First-principles data

Fe2Rh5Cu (I4/mmm); BEEF-vdW; calculated VBM–CBM gap 0.00 eV
Ag3LaZr2 (P4/mmm); r2SCAN+rVV10; density of states within about 0.2 eV of the Fermi energy 1.093 states/eV per atom
MgGa2SnN4 (Pmm2); TM (remark: doubtful: the cell isn't fully relaxed); orientationally averaged effective hole mass (harmonic average) 0.238 m0
Mo3Pt5 (Pmm2); PET-OMat-S (machine-learned potential); bulk modulus B0 243 GPa
AuGaSe2 (C2/m), same cell size and shape as AuAlSe2; MS2; calculated direct band gap 0.575 eV
CrAsS2 (C2/m); SevenNet-l3i5 (machine-learned potential) (remark: doubtful: it relaxed to a cell whose proportions differ from the given one's by over 8%); volume 17.0 Å³/atom
Hf2Co2Zn (Immm); r2SCAN (remark: doubtful: two programs disagree under PBEsol); index of refraction n for 589 nm light 3.492; imaginary refractive index (589 nm) 3.504; imaginary refractive index (193 nm) 2.200
ordered Mg0.5Zn0.5CuO2 (C2); r2SCAN (remark: doubtful); total magnetic moment per atom 0.16 μ_B/atom
Mg3Zn5S8 (R3m); MACE-MPA-0 (machine-learned potential); volume 21.3 Å³/atom
Sn2CdO2I2 (C2/m); vdW-DF-cx; electron effective mass m* 0.34 m0
La3In3ZrTe8 (R-3m), on the lattice of Y3In3ZrTe8; PET-OMAD-S (machine-learned potential); elastic stiffness constant C44 32.62 GPa; Poisson's ratio (Hill) 0.249; isotropic aggregate VP 2.921 km s⁻¹; speed of sound (shear waves, polycrystal) 1.690 km s⁻¹; Debye characteristic temperature from elastic data 174.7 K
LaPtGeSi (Cmcm); BEEF-vdW; density of states within about 0.2 eV of the Fermi energy 0.357 states/eV per atom
Ag3SO3F3 (R3); PBEsol (remark: doubtful: it relaxed to a cell whose proportions differ from the given one's by over 8%; without LO-TO splitting); highest Γ-point phonon frequency 1166 cm-1
MnFe3C4 (Pmm2), on the lattice of MnFe3B4; r2SCAN; calculated VBM–CBM gap 0.00 eV
Co2PtPd (P4/nmm); PET-OMat-S (machine-learned potential); isotropic shear modulus μ (Hill approximation) 89.55 GPa; E_Hill 228.2 GPa; elastic stiffness constant C11 326.3 GPa; elastic stiffness constant C12 68.41 GPa; elastic stiffness constant C13 124.1 GPa; elastic stiffness constant C33 233.8 GPa
Cs2Rb2KCuSb2 (R-3m); HSE06; unit cell dimension a 6.322 Å; unit cell dimension c 28.98 Å; volumetric mass density 3.889 g cm⁻³; mean nearest-neighbour distance 3.293 Å; distance from potassium to the closest atom in its first coordination shell 3.905 Å; maximum first-shell K–neighbour separation r_max 4.315 Å
NbTi4N5 (I4/mmm); PBEsol; volume 9.6 Å³/atom
LaBi (P4/mmm), pressure: 6 GPa; LDA (remark: doubtful); Fermi velocity averaged over the Fermi surface 3.732 10⁵ m/s
Mn2Pd4InAs (R-3m); MACE-MPA-0 (machine-learned potential); frequency of the lowest Γ-point optical mode (negative values denote imaginary frequencies) 58.17 cm-1
CsCl-type ScAs (Pm-3m); r2SCAN; volumetric mass density 5.133 g cm⁻³; mean nearest-neighbour distance 2.931 Å; unit cell dimension a 3.385 Å; ⟨dNN⟩ (As site, 8-fold coordination) 2.931 Å
TaW7 (P4/mmm); r2SCAN; volume 16.2 Å³/atom
Mn2Fe2Pd3 (Imm2); PBEsol (remark: doubtful); volumetric mass density 10.12 g cm⁻³; mean nearest-neighbour distance 2.494 Å; unit cell dimension a 2.645 Å; unit-cell parameter b 3.547 Å; unit cell dimension c 18.93 Å; ⟨dNN⟩ (Pd site, 14-fold coordination) 2.819 Å
CS14 (R-3m), under biaxial strain of +3% in the (0001) plane; rVV10; volume 26.4 Å³/atom [observed: unstrained CS14 (R-3m): volume = 25.30 Å³/atom (diffraction)]
InSbP2O8 (C2/m); r2SCAN (remark: doubtful); orientationally averaged effective hole mass (harmonic average) 5.248 m0
Ti6SnBi2 (P-62m); PET-OMat-S (machine-learned potential); frequency of the lowest Γ-point optical mode (negative values denote imaginary frequencies) 63.53 cm-1
V5C6 (Cmmm); PET-OMat-S (machine-learned potential); frequency of the lowest Γ-point optical mode (negative values denote imaginary frequencies) -282.7 cm-1
MgZrRuRh (P-42m); PBEsol; density of states within about 0.4 eV of the Fermi energy 0.520 states/eV per atom; isotropic shear modulus μ (Hill approximation) 74.07 GPa; E_Hill 193.0 GPa; Γ-point frequency of the computational cell's topmost phonon branch 331.2 cm-1; Poisson's ratio (Hill) 0.303; isotropic aggregate VP 5.581 km s⁻¹
UCuAs2 (P4/nmm); LDA; total magnetic moment per atom 0.51 μ_B/atom [observed: saturation moment per atom = 0.3175 μB (single crystal, magnetisation)]
TaMoW6 (Cmmm); PBEsol+DMFT; largest lasting magnetic moment of any d shell in the paramagnetic regime 0.057 μB; largest instantaneous d-shell magnetic moment 1.718 μB; quasiparticle mass renormalization 1.010
MgZn2HgSe4 (I-4); PET-MAD-S 1.6+D3(BJ) (machine-learned potential); bulk modulus B0 55 GPa
Hf3CoNi2Si3 (P3m1); HSE06 (remark: doubtful: it includes the strain energy of another functional's geometry); formation energy per atom -0.43 eV per atom
C30H36Br2N2O4 (P-1); rVV10 (remark: doubtful: the cell isn't fully relaxed); volume 9.2 Å³/atom [observed: volume = 9.52 Å³/atom (153 K, diffraction)]